Computed values

optB86b-vdW predicts that At<sub>3</sub>Ba<sub>4</sub>BrH<sub>4</sub> [I4mm, #107] has an average electron effective mass of 0.51 m_e.
vdW-DF3-opt2 gives AgGaMgS<sub>4</sub>Zn [I-4, #82] a V/N of 21 Å^3/atom.
PET-OMat-S (machine-learned potential) predicts that CaHfK<sub>2</sub>S<sub>4</sub> [P2/m, #10] has a bulk modulus of 43 GPa.
DFT (PBEsol) predicts that Cd2SnSSe2 [P3m1] has an average electron effective mass of 0.64 m_e.
Measurements on HgTe (F-43m) at ambient pressure find a volume of 33.50 Å³/atom (diffraction). AM05 predicts that mercuric telluride [F-43m, #216] (2 GPa) has a V/N of 34 Å^3/atom.
rev-vdW-DF2 gives h-BN [P63/mmc] (+1% uniaxial strain along [11-20]) an elastic strain energy of 2.241 meV/atom and a uniaxial normal stress (compression negative) of 8.242 GPa.
WC gives Rh<sub>5</sub>Ti [Cmmm, #65] (5 GPa) a calculated energy gap of 0.0 eV.
HSE06 hybrid DFT gives PbSe2 [Pa-3] (+2.4% biaxial strain in the (111) plane, other dimensions held) a mean NN distance of 2.624 Å, a min. Se–1NN distance of 2.365 Å and a longest Se–neighbour distance in the first coordination sphere of 2.366 Å.
DFT (PBEsol) gives NaLiNb2O4 [P-3m1] (1 + 1 superlattice) an average electron effective mass of 1.24 m_e.
HSE06 hybrid DFT predicts that CrV<sub>7</sub> [I4/mmm, #139] (+3% (001) biaxial strain) has a calculated energy gap of 0.0 eV.
DFT (PBEsol) predicts that GaLiSTe [I2<sub>1</sub>2<sub>1</sub>2<sub>1</sub>, #24] has a heat of formation of -0.8 eV per atom.
DFT (PBEsol) predicts that La2W4PbSiGe2C2 [I4mm] has a C<sub>33</sub> of 237.8 GPa, a C<sub>44</sub> of 74.58 GPa, a highest Γ-point phonon frequency of the simulation cell of 710.7 cm^-1, a La<sub>2</sub>W<sub>4</sub>SiGe<sub>3</sub>C<sub>2</sub>–La<sub>2</sub>W<sub>4</sub>Pb<sub>3</sub>SiC<sub>2</sub> mixing energy (I4mm endmembers as reference) of -0.930 meV/atom, a Poisson's ratio (Voigt–Reuss–Hill average) of 0.262 and an isotropic aggregate V<sub>P</sub> of 5.077 km s⁻¹.
HSE06 hybrid DFT gives InNbZr<sub>2</sub> [P4/mmm, #123] (remark: doubtful: it includes the strain energy of another functional's geometry) a heat of formation of -0.2 eV per atom.
r²SCAN+rVV10 predicts that Lu<sub>2</sub>O<sub>6</sub>PdZn [R-3, #148] has an average electron effective mass of 2.33 m_e.
In the lab, unstrained SiC (3-layer polytype, F-43m) shows a highest zone-centre phonon of 795 cm⁻¹ (Raman). r2SCAN meta-GGA predicts that 27R-silicon carbide (+1.6% (0001) biaxial strain) (remark: without LO-TO splitting) has a maximum zone-center phonon frequency (no LO-TO splitting) of 948 cm^-1.
MS-PBEl gives L12 AuPd<sub>3</sub> a density of electronic states g(E) within roughly 0.2 eV on either side of the Fermi level of 1.268 states/eV per atom and an average band velocity magnitude at E<sub>F</sub> of 2.979 10⁵ m/s.
WC predicts that CsI<sub>6</sub>RbZn<sub>2</sub> [Cm, #8] (remark: doubtful: it includes the strain energy of another functional's geometry) has a CsZnI<sub>3</sub>–RbZnI<sub>3</sub> mixing energy (Cmc21 endmembers as reference) of 0.119 meV/atom.
LAK gives AlCd<sub>4</sub>GaPd<sub>2</sub> [P-6m2, #187] (fixed Mg<sub>4</sub>Pd<sub>2</sub>GaAl cell) a density of electronic states g(E) within roughly 0.2 eV on either side of the Fermi level of 0.213 states/eV per atom.
AM05 gives K2NaNbSe4 [I-42m] a lowest optical-branch frequency at the BZ center (negative for an imaginary mode) of 55.77 cm^-1.
DFT (PBEsol) predicts that AgPtZn<sub>2</sub> [P4/mmm, #123] has a V/N of 14 Å^3/atom.
r²SCAN+SOC predicts that HfNb<sub>3</sub>P<sub>2</sub> [I4mm, #107] has a V/N of 16 Å^3/atom.
r²SCAN+D3(BJ)-ATM gives Hf<sub>4</sub>MoNb [Cmmm, #65] a density of electronic states g(E) within roughly 0.4 eV on either side of the Fermi level of 1.028 states/eV per atom and a Hf<sub>5</sub>Mo–Nb<sub>5</sub>Mo mixing energy (Cmmm endmembers as reference) of 77.96 meV/atom.
SevenNet-0 (machine-learned potential) gives InSSeY [R3m, #160] a bulk modulus of 36 GPa.
r2SCAN meta-GGA gives AlPS<sub>2</sub>Se<sub>2</sub> [P1, #1] a v<sub>t</sub> (polycrystal) of 2.293 km s⁻¹ and a Debye temperature from elastic constants of 259.3 K.